Calculated properties

According to RPA@r²SCAN, full-Heusler HfPd2Sn has an enthalpy of formation of -0.8 eV/atom. According to RPA@r²SCAN, HfMo3C2N2 (P-3m1) (remark: doubtful: it includes the strain energy of another functional's geometry) has an enthalpy of formation of -0.4 eV/atom. At the GAM level, Pt2Ga2Al (P-3m1) shows an enthalpy of formation of -0.6 eV/atom. According to r2SCAN, EuC2 (I4/mmm) has an enthalpy of formation of -0.3 eV/atom. In the lab, EuC2 (phase not stated) shows a formation enthalpy of -15 kcal/mol (298 K). According to RPA@r²SCAN, ZnAl2SnN4 (I-4) has an enthalpy of formation of -0.8 eV/atom. According to PET-MAD-S 1.6 (machine-learned potential), SrGeBr (R-3m) has an enthalpy of formation of -1.5 eV/atom. At the PET-OMAD-S (machine-learned potential) level, Ta3GaC2 (P63/mmc) shows an enthalpy of formation of -0.6 eV/atom. At the PBEsol level, Sr2Mg4Bi3Sb (Amm2) shows an enthalpy of formation of -0.6 eV/atom. At the HSE06 level, ordered In0.8Al0.2Sb0.2P0.8 (Imm2) (remark: doubtful: it includes the strain energy of another functional's geometry) shows an enthalpy of formation of -0.3 eV/atom. At the r²SCAN+SOC level, Mg3PCl3 (Pm) shows an enthalpy of formation of -1.6 eV/atom. According to BLYP, AuSnSb (P213) (remark: doubtful: it includes the strain energy of another functional's geometry) has an enthalpy of formation of 0.0 eV/atom. At the rSCAN level, Ru2NiAl3 (Cmmm) (remark: doubtful: it includes the strain energy of another functional's geometry) shows an enthalpy of formation of -0.8 eV/atom. According to PBEsol, ScNbO4 (Pnc2) has an enthalpy of formation of -3.1 eV/atom. According to PBEsol, CaCuSiGe2 (I4mm) has an enthalpy of formation of -0.3 eV/atom. According to GAM, La2Y2BiSb (Imma) has an enthalpy of formation of -0.5 eV/atom. According to BEEF-vdW, Ni2Al2Ge (P-3m1) has an enthalpy of formation of -0.4 eV/atom. According to HSE06, Zr2Zn2GaSn (P-6m2) has an enthalpy of formation of -0.4 eV/atom. According to PBEsol, Sc2Ru3In (Cmmm) has an enthalpy of formation of -0.3 eV/atom. According to RPA@r²SCAN, PtCu3 (Pm-3m) has an enthalpy of formation of -0.2 eV/atom. Experimentally, it has a formation enthalpy of -43.2 kJ/mol. According to r²SCAN+rVV10, MoZrSnSe6 (R3) has an enthalpy of formation of -0.7 eV/atom. According to r²SCAN-L, NiIn2 (Fm-3m) has an enthalpy of formation of -0.2 eV/atom. According to PBEsol, K2TiF6 (Fm-3m) has an enthalpy of formation of -3.3 eV/atom. At the r²SCAN+rVV10 level, Ba3SrBi2O (Immm) shows an enthalpy of formation of -1.7 eV/atom. At the HSE06 level, Pb2SnNbO6 (R3m) shows an enthalpy of formation of -1.6 eV/atom.